Calculated properties

Crystal & Symmetry & System & Method & Result & observed \\
\hline
titanium trisulfide & P2$_{1}$/m, no. 11 & strained +4.5% in shear between [010] and [001] & r2SCAN50 & calculated smallest direct gap 3.548 eV & unstrained TiS3 (P21/m): band gap 1.07 eV (optical absorption) \\
Cd3 Pb1 S3 Se1 & Amm2, no. 38 & - & DFT-PBEsol & onset of strong absorption (10 per μm) 2.038 eV; reflectance at 589 nm 29.30 %; refractive index at 589 nm 3.262; refractive index at 193 nm 1.843; extinction coefficient at 193 nm 1.921 & - \\
Cu2ZnSiS4 & Pmn21 & - & mBJ & median energy of the optical transitions 6.852 eV & - \\
Ga1 U1 Zn1 & P6$_{3}$/mmc, no. 194 & - & DFT-PBEsol & formation energy -0.07 eV/atom & - \\